Calculated properties

Q: What does LDA give for KNaNbO6Sb (F-43m)?
A: The E_f is -2.4 eV per atom.

Q: What does WC give for Mg2SnGe5O8 (Pm)?
A: The E_f is -1.5 eV per atom.

Task: estimate the MACE-MPA-0 (machine-learned potential) result for Al6As5Sb (P3m1).
Answer: E_f -0.4 eV per atom

Task: estimate the vdW-DF-C09 result for an ultrathin sheet of ordered HfSe1.5Te0.5 (Cm) (number of layers: 1) (remark: doubtful: it includes the strain energy of another functional's geometry).
Answer: E_f -1.1 eV per atom

Task: estimate the MACE-MPA-0 (machine-learned potential) result for ordered Mg0.2Cd0.8Te (I-4m2).
Answer: E_f -0.6 eV per atom

Task: estimate the SevenNet-0 (machine-learned potential) result for ordered Hg0.2Mg0.8Te (I-4).
Answer: E_f -0.8 eV per atom

Task: estimate the PBEsol result for AlGaZn (R-3m).
Answer: E_f 0.0 eV per atom

Task: estimate the r2SCAN+rVV10 result for Co5Fe6Ni (Cmmm) (remark: doubtful: it includes the strain energy of another functional's geometry).
Answer: E_f -0.2 eV per atom

Task: estimate the PBEsol result for AlGa3In2N6 (P1).
Answer: E_f -0.5 eV per atom

Task: estimate the revTPSS result for Bi8PdPt3 (R-3) (remark: doubtful: it includes the strain energy of another functional's geometry).
Answer: E_f -0.2 eV per atom

Task: estimate the SevenNet-l3i5 (machine-learned potential) result for Hf2N5Ti2V (Imm2).
Answer: E_f -1.6 eV per atom

Task: estimate the PBE result for CoCuSi2 (Pmn21).
Answer: E_f -0.2 eV per atom

Task: estimate the SevenNet-0 (machine-learned potential) result for ordered Zr0.5Ti0.5O2 (P21).
Answer: E_f -3.2 eV per atom
Measurements on ZrTiO4 (alloy, Pbcn) find a formation enthalpy of -2024 kJ/mol (298 K, oxide-melt solution calorimetry).

Task: estimate the PBEsol result for C4CuIrRb4 (P-3m1).
Answer: E_f 0.2 eV per atom

Task: estimate the r2SCAN result for O9ReW2 (P-3m1).
Answer: E_f -2.1 eV per atom

Task: estimate the r2SCAN result for PtZnZr2 (P4mm) (remark: doubtful: it includes the strain energy of another functional's geometry).
Answer: E_f -0.6 eV per atom